Simulation summary

I₂O₅ (space group P2₁/c), under biaxial strain of -3% in the (010) plane | PBEsol | mean atomic volume: 15 A^3/atom
K2TaVO6 (space group Amm2), -1.5% biaxial strain in the (001) plane | PBEsol | mean atomic volume: 12 A^3/atom
ordered RuGe₀.₂₅Si₀.₇₅ (space group R3), uniaxial strain ∥ [0001]: +1.2% | r2SCAN | mean atomic volume: 13 A^3/atom
monoclinic WO₃ (space group P2₁/c) | PBEsol | mean atomic volume: 14 A^3/atom [measured: volume 13.22 Å³/atom (diffraction)]
SrHfRu₄Si₄ (space group C2/m), under biaxial strain of -0.8% in the (010) plane | PBEsol | mean atomic volume: 16 A^3/atom
trigonal Te (space group P3121), at 1.5 GPa | PBE+D3(BJ) | mean atomic volume: 31 A^3/atom [measured: Te (P3121) at ambient pressure: volume 34.00 Å³/atom (diffraction)]
ZnMnSeTe (space group R-3m), no spin | LDA | mean atomic volume: 18 A^3/atom
alpha-MnS (space group Fm-3m), -2.4% biaxial strain in the (001) plane | rev-vdW-DF2 (remark: not the ground state) | mean atomic volume: 15 A^3/atom [measured: unstrained MnS (Fm-3m): volume 17.82 Å³/atom (diffraction)]
LaP5 (space group P21/m) | PBEsol (remark: doubtful: this method may have relaxed the cell to another structure than the given one) | mean atomic volume: 20 A^3/atom
ZrTaTe₄ (space group P3̄m1), uniaxial strain ∥ [112̄0]: +0.75% | rev-vdW-DF2 | mean atomic volume: 28 A^3/atom
Ge₂InSbSe₅ (space group R3m) | rev-vdW-DF2 | mean atomic volume: 25 A^3/atom
zinc blende Si₀.₅Ge₀.₅ | SevenNet-l3i5 (machine-learned potential) | mean atomic volume: 22 A^3/atom
Mn3Ge (space group P63/mmc), +1.2% biaxial strain in the (10-10) plane | PBE | mean atomic volume: 12 A^3/atom
ordered W₀.₂₅Mo₀.₇₅S₂ (space group Pmm2), under biaxial strain of +1.5% in the (010) plane | GFN1-xTB (tight binding) (remark: doubtful: it relaxed to a cell whose proportions differ from the given one's by over 8%) | mean atomic volume: 18 A^3/atom
Si (space group Ia-3), +1.5% biaxial strain in the (001) plane | EDIP (force field) | mean atomic volume: 19 A^3/atom [measured: unstrained Si (Ia-3): volume 18.26 Å³/atom (diffraction)]
ordered Sn₀.₅Ge₀.₅Te (space group Pm), under biaxial strain of +1% in the (001) plane | PBE | mean atomic volume: 32 A^3/atom
Rb₄PCl (space group P6̄m2), P = 2 GPa | revPBE | mean atomic volume: 35 A^3/atom
wurtzite CdSe (space group P63mc) | PBE+D3 | mean atomic volume: 29 A^3/atom [measured: volume 28.05 Å³/atom (diffraction)]
TaV2HfSi4 (space group Pmmm), at 4 GPa | PET-OMat-S (machine-learned potential) | mean atomic volume: 15 A^3/atom
B3N2P (space group P63/mmc) | rVV10 | mean atomic volume: 12 A^3/atom
CoMnP (space group P6̄2m), uniaxial strain ∥ [11̄00]: +0.75% | MACE-MPA-0 (machine-learned potential) | mean atomic volume: 11 A^3/atom [measured: unstrained CoMnP (Pnma): volume 11.64 Å³/atom (diffraction)]
CuPt-ordered GaP₀.₅As₀.₅, uniaxial strain ∥ [112̄0]: +2% | PET-OMAD-S (machine-learned potential) | mean atomic volume: 22 A^3/atom
NaNbO3 (space group Pm-3m) | LDA | mean atomic volume: 12 A^3/atom [measured: volume 12.24 Å³/atom (diffraction)]
GeSi5 (space group Imm2), at 2 GPa | LDA | mean atomic volume: 20 A^3/atom
chalcopyrite LiGaSe₂ | PBE | mean atomic volume: 24 A^3/atom [measured: LiGaSe2 (Pna21): volume 22.98 Å³/atom (diffraction)]
alpha-cristobalite GeO₂ (space group P4₁2₁2) | PBE+D3(BJ) | mean atomic volume: 15 A^3/atom [measured: GeO2 (P42/mnm): volume 9.21 Å³/atom (diffraction)]
Ca2PbF6 (space group P-3m1), +1% biaxial strain in the (11-20) plane | SevenNet-0 (machine-learned potential) | mean atomic volume: 15 A^3/atom
In₅NSb₄ (space group R3m) | PBE | mean atomic volume: 32 A^3/atom
post-perovskite MgGeO₃ | PBEsol | mean atomic volume: 9 A^3/atom [measured: MgGeO3 (C2/c): volume 10.88 Å³/atom (293 K, diffraction)]
Ta (space group Im-3m), +1% biaxial strain in the (001) plane | PET-OMAD-S (machine-learned potential) | mean atomic volume: 18 A^3/atom [measured: unstrained Ta (Im-3m): volume 18.01 Å³/atom (diffraction)]
ordered AlP₀.₅As₀.₅ (space group Ima2) | PET-OMAD-S (machine-learned potential) | mean atomic volume: 22 A^3/atom
In₂GaP₃ (space group I4̄m2), under biaxial strain of -3% in the (001) plane | PBE | mean atomic volume: 24 A^3/atom